| compound | symmetry | case | measured | method | remark | result |
|---|---|---|---|---|---|---|
| SeO2 (selenium dioxide) | Pmc21 | -1% (001) biaxial strain | unstrained SeO2 (P42/mbc): volume 14.65 Å³/atom (173 K, diffraction) | PBE+D3(BJ) | - | volume 14.6 Å³/atom |
| TaW3S8 | Pmm2 | at 2 GPa | - | r²SCAN+D3(BJ) | - | volume 17.6 Å³/atom |
| Mo4FeCoB4 | P4/m | +1% biaxial strain in the (110) plane | - | PBE | - | volume 10.6 Å³/atom |
| GeNiSi | F-43m | - | - | WC | - | density of states within about 0.2 eV of the Fermi level 0.343 states/eV per atom; mean Fermi velocity 7.703 10⁵ m/s |
| InAl2Sb2As | P3m1 | - | - | TPSS | - | volume 29.4 Å³/atom |
| 9R lithium | - | -1% uniaxial deformation along [0001] | - | PBEsol | without LO-TO splitting | highest zone-center phonon frequency 291 cm-1 |
| Pb3O4 (red lead) | P42/mbc | -2% uniaxial deformation along [100] | - | PET-OMAD-S (machine-learned potential) | - | energy relative to the unstrained cell 0.443 meV/atom; uniaxial stress, positive in tension -0.267 GPa |
| cadmium zinc oxide CdZnO2 | Pmc21 | +2.25% (010) biaxial strain | - | PET-OMat-S (machine-learned potential) | - | volume 14.8 Å³/atom |
| scandium niobium sulfide ScNbS4 | I-4 | - | - | PBEsol | - | bulk modulus 10 GPa |
| Pt2CoPdGe2Si2 | Pm | - | - | AM05 | - | computed band gap 0.00 eV |
| W4SeS7 | Cm | -1% (100) biaxial strain | - | PBE+D3(BJ) | doubtful | mean electron effective mass 0.46 m_e |
| magnesium cobalt aluminum oxide Mg2CoAlO5 | Ima2 | - | - | r2SCAN | - | net magnetic moment 0.00 μB/atom |
| AlBAs2 | P-6m2 | - | - | rVV10 | - | volume 24.4 Å³/atom |
| LaYAl2O6 | I-42m | +0.5% uniaxial strain along [001] | - | PBEsol | - | mean transverse strain -0.153 % |
| GaSb (gallium antimonide) | - | +3% (001) biaxial strain | unstrained GaSb (F-43m): density 5.6137 g/cm³ (single crystal, 298 K) | PBEsol | - | density 5.401 g/cm³; mean distance to the nearest neighbour 2.676 Å; shortest distance from Ga to its first shell of neighbours 2.676 Å; longest distance from Ga to its first shell of neighbours 2.676 Å; strain normal to the (001) plane -2.792 % |
| intermetallic CoPd2Au2Cu | Pm | biaxially strained by +2% in the (001) plane, cell otherwise fixed | - | PBE | - | mean distance to the nearest neighbour 2.643 Å; shortest distance from Pd to its first shell of neighbours 2.582 Å; longest distance from Pd to its first shell of neighbours 2.931 Å |
| GeSi2N4 | Pm | -0.75% (100) biaxial strain | - | GFN1-xTB (tight binding) | doubtful | mean electron effective mass 1.26 m_e |
| intermetallic Ag2Pb | Fm-3m | keeping the Mg2Pb lattice | - | PBE | - | density of states within about 0.2 eV of the Fermi level 0.468 states/eV per atom; mean Fermi velocity 8.815 10⁵ m/s |
| rubidium scandium silver chloride Rb2ScAgCl6 | P4/mmm | +1% uniaxial deformation along [110] | - | PBEsol | - | mean transverse strain -0.216 % |
| hexagonal WSi2 | P6222 | +1% biaxial strain in the (11-20) plane | WSi2 (hexagonal, P6222): band gap 0.4 eV (film, from temperature dependence of resistivity, resistivity versus temperature) | LDA | - | computed band gap 0.00 eV |
| SnSiO4 | R-3m | - | - | rigid-ion Morse (force field) | - | bulk modulus 98 GPa |
| intermetallic TiMo2 | Fmmm | +0.5% (010) biaxial strain | - | EAM (force field) | - | energy relative to the unstrained cell 0.918 meV/atom; mean in-plane stress, positive in tension 1.800 GPa |
| gallium aluminum nitride GaAlN2 | Pmn21 | - | - | PBE | - | computed band gap 2.75 eV |
| Hf3Cr2Sn6 | Pmmn | - | - | PBE | - | formation energy -0.03 eV/atom |
| niobium titanium vanadium silicide Nb2TiVSi4 | Pmm2 | -1.2% uniaxial deformation along [100] | - | MACE-MPA-0 (machine-learned potential) | doubtful: it relaxed to a cell whose proportions differ from the given one's by over 8% | volume 14.9 Å³/atom |
| Al2PSb | R-3m | - | - | PBEsol | - | density 4.454 g/cm³; mean distance to the nearest neighbour 2.610 Å; lattice constant a 3.670 Å; lattice constant c 19.82 Å; mean distance from the Al site to its 6 nearest neighbours 2.696 Å |
| nickel platinum silicide NiPt3Si4 | Pm | - | - | vdW-DF-C09 | - | computed band gap 0.00 eV |
| zinc germanide Zn3Ge2 | P4/mbm | - | - | r2SCAN | doubtful | density of states within about 0.2 eV of the Fermi level 0.432 states/eV per atom |
| Ge2PBr | - | ultrathin sheet, under an in-plane biaxial strain of +1% | - | PBEsol | - | electron affinity 4.39 eV |
| YBi (yttrium bismuthide) | Fm-3m | keeping the YSb lattice | - | PBE | - | density of states within about 0.2 eV of the Fermi level 0.150 states/eV per atom; mean Fermi velocity 7.513 10⁵ m/s |
| GaBP2 | R3m | +1% uniaxial deformation along [0001] | - | LDA | - | volume 15.6 Å³/atom |
| SnGeTe2 | Pmn21 | - | - | PBE | - | computed smallest direct gap 0.385 eV |